DFT results

Crystal	Symmetry	Case	Method	Remark	Result	experiment
intermetallic LaFe3Sn2	P6/mmm	-	MACE-MPA-0 (machine-learned potential)	-	volume per atom 19.2 A^3/atom	-
Ge2O3H2	R-3	+0.75% shear strain between [11-20] and [1-100]	r²SCAN+D3(BJ)	-	electron band mass 0.88 m_0	-
Gd2AuSn4	P-4m2	-	revPBE	-	N(E) within ~0.2 eV of EF 0.438 states/eV per atom; spin polarization ratio near the Fermi energy -2.82 %; maximum local spin moment 7.120 Bohr magnetons	-
LiCuS (lithium copper sulfide)	P6_3/mmc	(0001) biaxial strain, ε = +3%	r2SCAN	without LO-TO splitting	maximum zone-center phonon frequency (no LO-TO splitting) 355 cm⁻¹	-
WNbP2Br2	P-6m2	-	rev-vdW-DF2	-	volume per atom 19.3 A^3/atom	-
ScHf2TaO8	I-4	-	MACE-MPA-0 (machine-learned potential)	without LO-TO splitting	maximum zone-center phonon frequency (no LO-TO splitting) 788 cm⁻¹	-
Mo	Im-3m	-	r2SCAN	-	compression modulus 273 GPa	bulk modulus = 261 GPa (fiber)
Ti3ZrN4 (titanium zirconium nitride)	C2/m	-	LDA	-	calculated VBM–CBM gap 0.00 eV	-
AlN	F-43m	-	MEAM (force field)	-	G_Hill 66.92 GPa; modulus of elasticity (Hill average) 183.6 GPa; elastic stiffness c11 288.8 GPa; elastic stiffness c12 213.3 GPa; elastic stiffness c44 98.17 GPa; Hill-averaged Poisson ratio 0.372	AlN (P63mc): shear modulus = 131 GPa, Poisson's ratio = 0.24 (ceramic, substrate material); AlN (hexagonal, P63mc): Young's modulus = 310 GPa
InGaSe2	R3m	-	PBE+D3(BJ)	-	lowest optical-branch frequency at the BZ center (negative for an imaginary mode) 46.05 cm⁻¹	-
ZrNbC2 (zirconium niobium carbide)	R-3m	-	r2SCAN	-	N(E) within ~0.2 eV of EF 0.268 states/eV per atom	-
ZrTiO4 (zirconium titanium oxide)	I-4m2	+3% axial strain in the [001] direction	rigid-ion Morse (force field)	without LO-TO splitting	maximum zone-center phonon frequency (no LO-TO splitting) 945 cm⁻¹	unstrained ZrTiO4 (alloy, Pbcn): highest zone-centre phonon = 799 cm⁻¹ (Raman spectroscopy)
SnSiGe2	C2/m	-2% biaxial strain in the (001) plane	GFN1-xTB (tight binding)	-	volume per atom 24.9 A^3/atom	-
SnSi5 (tin silicide)	P3m1	-	PET-OMAD-S (machine-learned potential)	-	elastic stiffness c44 32.40 GPa; Hill-averaged Poisson ratio 0.285; empirically estimated Vickers hardness 5.720 GPa; vL (polycrystal) 6.240 km s⁻¹; transverse acoustic velocity vT in polycrystalline form 3.421 km s⁻¹; Debye temperature ΘD from the average sound velocity 404.3 K	-
Ta2NbSi6	C222	-1.5% biaxial strain in the (001) plane	PBE	-	distance from Nb to its farthest first-shell neighbor 2.793 Å; perpendicular strain ε⊥ along the (001) normal 0.541 %	-
ScInAl4N6	Cm	-0.75% biaxial strain in the (010) plane	PBEsol	-	lattice parameter a 5.589 Å; b-axis length 9.855 Å; c-axis lattice parameter 5.074 Å; mass density 4.180 g/cm^3; average nearest-neighbor distance 1.928 Å; minimum distance from N to its nearest neighbors 1.882 Å	-